How well do first-principles methods describe AgTe (Pnma)?

Band gap: calculated: PBEsol-1/2, on the r²SCAN+rVV10 structure 0.52 eV; r²SCAN-L 0.51 eV; HSE06@PBE 0.79 eV; mBJ 0.63 eV; PBE 0.34 eV; HSE06 0.84 eV; r²SCAN0, on the r²SCAN+rVV10 structure 1.59 eV; revPBE+D3 0.18 eV; PBE0 1.41 eV; r²SCAN, corrected for spin-orbit coupling 0.49 eV; vdW-DF-cx 0.21 eV; r²SCAN 0.55 eV; evGW0, on the r²SCAN+rVV10 structure 0.82 eV; PBEsol 0.27 eV | lab: 0.73 eV (orthorhombic)
Density: calculated: PBE 7.149 g/cm³; r²SCAN+rVV10 7.55 g/cm³ | lab: 7.51 g/cm³ (empressite, natural massive mineral); 7.61 g/cm³ (empressite, calculated from cell, X-ray); 7.58 g/cm³ (empressite, from X-ray cell)
Volume: calculated: r²SCAN-L 27.17 Å³/atom; HSE06 26.88 Å³/atom; AM05 25.28 Å³/atom; PBEsol 25 Å³/atom; PBE0 26.86 Å³/atom; r²SCAN 26.81 Å³/atom; vdW-DF-cx 24.86 Å³/atom; PBE 27.35 Å³/atom; MACE-MPA-0 (machine-learned potential) 27.59 Å³/atom; rev-vdW-DF2 26.13 Å³/atom; revPBE+D3 23.76 Å³/atom; HSE06+D3 24.2 Å³/atom; optB86b-vdW 25.79 Å³/atom; r²SCANh 26.8 Å³/atom | lab: 25.74 Å³/atom (diffraction)